{"compound": "hexagonal lanthanum chloride", "system": "(0001) face, t_film = 6.5 Å", "method": "r2SCAN+D4", "ionization potential [eV]": 7.09}
{"compound": "titanium dioxide(B)", "space_group": "C2/m, monoclinic", "system": "(001) face, t_film = 12.7 Å", "method": "DFT-PBEsol", "ionization potential [eV]": 7.10, "experimental value": "TiO2 (P42/mnm): ionisation energy = 7.57 eV (single crystal, (001) face, UPS work function plus XPS valence-band edge)"}
{"compound": "low cristobalite (silica)", "system": "(001) face, t_film = 5.3 Å", "method": "r2SCAN+D4", "ionization potential [eV]": 8.05, "experimental value": "SiO2 (amorphous): ionisation energy = 9.4 eV"}
{"compound": "lead(II) sulfide", "system": "two-dimensional structure", "method": "DFT-PBE", "remark": "doubtful", "ionization potential [eV]": 6.86}
{"compound": "2H-aluminum phosphide", "system": "(10-10) face, t_film = 10.0 Å", "method": "DFT-PBEsol", "ionization potential [eV]": 5.72}
{"compound": "rock-salt NaCl", "space_group": "Fm-3m", "system": "(110) surface, 10.0 Å film", "method": "DFT-PBE", "ionization potential [eV]": 6.22, "experimental value": "NaCl (Fm-3m): ionisation energy = 8.54 eV (photoelectric threshold)"}
{"compound": "wurtzite gallium nitride", "space_group": "P63mc, hexagonal", "system": "(10-10) face, t_film = 11.2 Å", "method": "HSE06@PBE", "ionization potential [eV]": 6.52, "experimental value": "GaN (P63mc): ionisation energy = 7.5 eV (p-type; sum of electron affinity and band gap)"}
{"compound": "Au1 Cr1 O2", "space_group": "R-3m, rhombohedral", "system": "(11-20) face, t_film = 7.6 Å", "method": "DFT-PBE", "ionization potential [eV]": 4.35}
{"compound": "InGaS3", "space_group": "C2/m", "system": "(110) surface, 11.0 Å film", "method": "WC", "ionization potential [eV]": 5.53}
{"compound": "ordered Mg0.5Zn0.5Se", "space_group": "P3m1, trigonal", "system": "(11-20) face, t_film = 6.2 Å", "method": "DFT-PBE", "ionization potential [eV]": 5.96}
{"compound": "MgCd2SeTe2", "space_group": "P3m1", "system": "(11-20) surface, 8.9 Å film", "method": "DFT-PBEsol", "ionization potential [eV]": 5.55}
{"compound": "C1 Ge1 Si2", "space_group": "P3m1, trigonal", "system": "(11-20) face, t_film = 6.9 Å", "method": "DFT-r2SCAN", "ionization potential [eV]": 4.62}